half-Heusler VFeSb by PET-OMat-S (machine-learned potential) => average lattice thermal conductivity at room temperature 18.38 W m⁻¹ K⁻¹, mean κ_lat of the monoisotopic crystal at room temperature 18.51 W m⁻¹ K⁻¹; vs expt.: thermal conductivity 13 W/(m K) (300 K)
CaGaN (P4/nmm) by DFT (PBEsol) => volumetric mass density 4.412 g cm⁻³, average distance from each atom to its closest neighbor 2.027 Å, lattice parameter a 3.534 Å, unit-cell parameter c 7.464 Å, mean bond length between the Ca site and its 5 nearest neighbours 2.481 Å; vs expt.: a = 3.57, c = 7.558 Å (Z phase, filled θ-CuTi type); CaGaN (phase not stated): density 4.29 g/cm³ (tetragonal)
Ca2IrAgN (P4/mmm) by DFT (r2SCAN) => cell volume per atom 19.2 Å^3/atom
K4PdP2S8 (P-1) by B3LYP => minimum optical phonon frequency ω_min at the Γ point (imaginary modes negative) 44.24 1/cm
tetragonal Ru₂AuAl₃ (P4/mmm), keeping the Ru₂CuAl₃ lattice by DFT (r2SCAN) => ρ0 × λ (∥ c) 23.49 10⁻¹⁶ Ω m²
trigonal AlBNP (P3m1), pressurized to 20 GPa by DFT (r2SCAN) => relative volume change -8.968 %
Ga2Al2P3Sb (C2), at 3 GPa by DFT (PBEsol) => calculated Eg (direct) 0.975 eV
monoclinic Ga₂AlN₂P (Cm) by hybrid DFT (HSE06) => cell volume per atom 13.6 Å^3/atom